First-principles data

1. trigonal magnesium silicon nitride (MgSiN2) in P3m1, no. 156, (11-20) slab, t_film = 7.8 Å: PBE surface energy 0.88 J/m2
2. InGaAl2O6 in R3: LDA (remark: doubtful) hole mass (harmonic mean over directions) 2.262 m_e
3. In3GaTe2SeS in Cm: r²SCAN+D4 mean electron mass 0.13 m_e
4. F1 I1 Pb1, 2D slab, with +1.5% equibiaxial strain applied in the sheet plane: r2SCAN ionization energy 6.95 eV
5. Pt2Se3Te in P3m1: PBE+D3(BJ) volume 20.7 Å³/atom
6. GeSi5 in P3m1, (11-20) surface, 5.9 Å film, hydrogen-capped: PBE electron affinity 3.33 eV
7. monoclinic ordered Mg0.5Zn0.5WO4 in P2, no. 3, neutral native oxygen interstitial, 24 atoms/cell: PBEsol largest shift of a host atom 0.596 Å
8. zinc-blende InP in F-43m, (110) surface, 8.3 Å film: PBE ionization energy 5.24 eV; vs experiment: ionisation energy 5.85 eV ((110) face, photoemission)